| crystal | space group | case | theory | remark | result | lab value |
|---|---|---|---|---|---|---|
| GaIn3Zn2O8 | No. 166 | temperature: 300, bands: hse06, carriers: electrons, doping: 19 | derived from HSE06 and from r²SCAN's bands fitted to HSE06's (with spin-orbit coupling) | - | theoretical band-gap energy (incl. SOC) 3.13 eV | - |
| Hf8O15 | Imm2 | - | r2SCAN | - | magnetization M 0.00 Bohr magnetons per atom | - |
| B2 NiAl | Pm-3m | (110) surface, no spin | r2SCAN | - | work function 4.84 eV | work function = 4.8 eV (single crystal, (110) face) |
| Sb2Se3 | No. 62 | - | HSE06+D3 | - | theoretical smallest direct band-gap energy Eg,dir 1.36 eV; ρ 6.22 g/cm³; signed distance to the hull of all other phases (positive above) -53 meV atom⁻¹ | smallest direct gap = 1.17 eV (orthorhombic, 298 K), density = 5.8 g/cm³ (orthorhombic) |
| SnAu2Pa(331) surface | No. 225 | - | PBEsol | - | work function 4.36 eV | - |
| ZnTlCsSiTe4 | No. 15 | - | HSE06 | - | magnetization M 0.00 Bohr magnetons per atom | - |
| pyrite-type RhTe2 | - | - | phonons alone in r²SCAN, at 300 K | - | electronic mean free path ℓ at room temperature calculated with r²SCAN 4.0 nm | - |
| ScGaB2O6 | No. 148 | - | r2SCAN | - | bulk modulus B 194 GPa | - |
| Sc4Sb4SeS11 | No. 1 | - | r²SCANh | - | theoretical smallest direct band-gap energy Eg,dir 2.38 eV; theoretical band-gap energy (incl. SOC) 2.07 eV; ρ 3.98 g/cm³; signed distance to the hull of all other phases (positive above) 56 meV atom⁻¹ | - |
| AgYTe2 | No. 156 | - | r²SCAN+rVV10 | - | bulk modulus B 49 GPa | - |
| Bi2O3 | C2/c | - | r²SCAN+rVV10 | - | elastic shear modulus 24 GPa; elastic modulus (E) 58 GPa | Bi2O3 (β (tetragonal)): Young's modulus = 90 GPa (490 nm film on fused quartz, (021) oriented, nanoindentation) |
| BiPb3In(010) surface | No. 8 | - | r²SCAN+rVV10 | - | E_surf 0.48 J/m2 | - |
| MgCaTe2(10-12) surface | No. 164 | - | r²SCAN+rVV10 | - | E_surf 0.60 J/m2 | - |
| Al2ZnSiN4 | No. 121 | temperature: 300, grain: 20 | r2SCAN | - | lattice thermal conductivity along the most conductive direction at room temperature (BTE, r2SCAN) 72.41 W/m·K; isotopically pure average lattice thermal conductivity at room temperature (r2SCAN, BTE) 74.38 W/m·K; τ_4ph⁻¹/τ_tot⁻¹ for heat-carrying modes (r2SCAN-BTE, T = 300 K) 2.1 %; κ-weighted median phonon MFP (r2SCAN, BTE, 300 K) 351.1 nm; κ_lat along the a axis at room temperature from the phonon Boltzmann equation in r2SCAN 69.83 W/m·K; κL along b at room temperature (r2SCAN, phonon BTE) 69.83 W/m·K | - |
| Lu5TiPt6 | Amm2 | - | r2SCAN | - | elastic shear modulus 37 GPa; elastic modulus (E) 100 GPa | - |
| Fe3Y | No. 166 | double counting: fixed, bands: r2scan, kelvin: 600 | r²SCAN+DMFT at 600 K with a fixed double counting | - | relative change in resistivity for a tenfold reduction in the assumed scattering rate 5 %; κe(600 K) from paramagnetic DMFT 12.1 W/m·K | - |
| Be2(NH3)B4N4F4 | R3 | - | r²SCAN+rVV10 | - | formation enthalpy -1.88 eV atom⁻¹ | - |
| Sn4CuMn | No. 124 | - | r2SCAN | - | cell volume per atom 20.7 A^3/atom | - |
| AlCoSe3 | No. 160 | - | r²SCAN+rVV10 | - | formation enthalpy -0.60 eV atom⁻¹ | - |
| Ti2CuO5 | No. 15 | - | r²SCAN+U | - | percentage of the positive CTE contribution offset by negative-Grüneisen modes at room temperature (r2SCAN+U) 0.00 %; average linear thermal expansion coefficient at room temperature from r2SCAN+U in the full quasi-harmonic approximation 7.1 ppm/°C | - |
| LuHO | P21/c | - | r2SCAN | - | elastic shear modulus 52 GPa; elastic modulus (E) 133 GPa | - |
| GaKO2 | No. 122 | - | r2SCAN | - | cell volume per atom 15.1 A^3/atom | GaKO2 (Pbca): volume = 15.07 Å³/atom (diffraction) |
| Li2O2 | P-6m2 | - | r2SCAN | - | cell volume per atom 8.2 A^3/atom | Li2O2 (P63/mmc): volume = 8.37 Å³/atom (diffraction) |
| TiO4Se | No. 15 | - | HSE06 | - | theoretical E_gap 3.77 eV | - |
| MgSiN2(100) surface | No. 92 | - | r2SCAN | - | valence band maximum below the vacuum level 5.05 eV | - |
| BiSbS3 | R3m | - | r²SCAN+rVV10 | - | cell volume per atom 25.3 A^3/atom | - |
| B1 AlN | - | - | r2SCAN | - | ρ 4.14 g/cm³; signed distance to the hull of all other phases (positive above) 169 meV atom⁻¹; cohesive energy 5.65 eV atom⁻¹ | AlN (P63mc): density = 3.255 g/cm³ (ceramic, 98-99.8% purity); AlN (wurtzite, P63mc): cohesive energy = 5.8 eV per atom |
| IrLa3O7 | No. 63 | - | an independent-particle absorption spectrum (r²SCAN, shifted to HSE06's gap) | - | photon energy at which the absorption coefficient reaches 1 μm⁻¹ 1.40 eV; long-wavelength birefringence in the independent-particle approximation 0.116; static refractive index in the independent-particle approximation 2.38; high-frequency dielectric constant ε∞ in the independent-particle approximation 5.67; maximum theoretical power conversion efficiency (PCE) of a solar absorber layer 50 nm thick 10.2 %; theoretical absorption onset relative to the band gap 0.02 eV | - |
| LiSiC2 | No. 119 | gap: G0W0 | G₀W₀@r²SCAN | - | theoretical G0W0 direct quasiparticle gap 3.31 eV | - |
| Bi2Pb5Te8 | No. 12 | - | HSE06 | without spin-orbit coupling | theoretical E_gap 0.15 eV | - |
| IrGe | No. 62 | - | phonons alone in r²SCAN, at 300 K | - | electronic mean free path ℓ at room temperature calculated with r²SCAN 3.6 nm | - |
| In2MgCu2S5 | No. 8 | - | r2SCAN | - | ρ 4.18 g/cm³; signed distance to the hull of all other phases (positive above) 23 meV atom⁻¹; cohesive energy 3.73 eV atom⁻¹ | - |